| Formula | Space group | Case | Functional | Remark | Calculated Eg^dir [eV] | experiment |
|---|---|---|---|---|---|---|
| α-cristobalite SiO2(001) slab | P41212 | 7.1 Å thin film | LDA | - | 3.454 | bulk SiO2 (P42/mnm): optical gap 8.75 eV (single crystal, 290 K, optical absorption threshold) |
| zincblende GaAs(110) slab | - | 16.3 Å thin film | HSE06@PBE | - | 1.255 | bulk GaAs (cubic, F-43m): band gap 1.4 eV (298 K) |
| CsRbO2 | Imm2 | - | PBE+D3 | - | 1.888 | - |
| TlBiTe2 | R-3m | (10-10) surface, 7.9 Å film | PBE | doubtful: the gap is so narrow that the bands may be crossed or inverted | 0.169 | - |
| ilmenite-type ZnTiO3(0001) slab | R-3 | 18.4 Å thin film | HSEsol | - | 4.833 | bulk ZnTiO3 (R-3): band gap 3.1 eV |
| rhombohedral InSe | R3m | sheet, 2-layer | LDA | - | 1.110 | bulk InSe (rhombohedral, R3m): smallest direct gap 1.35 eV |
| Janus SnSSe | - | sheet, 1 ML | PBE+D3(BJ) | - | 1.396 | - |
| trigonal HfSeS | P3m1 | sheet, 1 ML | HSE06@PBE | - | 2.595 | - |
| orthorhombic MoReS2Te2(110) slab | Imm2 | 10.2 Å thin film | rev-vdW-DF2 | - | 0.319 | - |
| α-Ga2O3 | - | - | HSE06@PBE | - | 4.610 | smallest direct gap 5.3 eV (α (corundum)) |
| TlSe-type TlInSe2(101) slab | - | 5.2 Å thin film | HSE06@PBE | - | 2.234 | TlInSe2 (TlSe type, I4/mcm): smallest direct gap 1.36 eV (single crystal, forbidden direct transition, extrapolated to zero pressure, optical absorption) |
| monoclinic In2GaAs3(010) slab | Cc | 19.0 Å thin film | HSEsol | - | 1.104 | - |
| tetragonal Li2CaSiO4(100) slab | I-42m | 7.6 Å thin film | PBEsol | - | 3.712 | - |
| tetragonal SnF4 | I4/mmm | sheet, 4-layer | HSE06@PBE | - | 5.952 | - |
| GaSb-I | - | - | HSE06@PBE | - | 1.002 | band gap 0.7 eV (ZnS type, 298 K) |
| hexagonal SiGe(11-20) slab | P-6m2 | H-terminated 5.9 Å slab | PBEsol0 | - | 3.904 | - |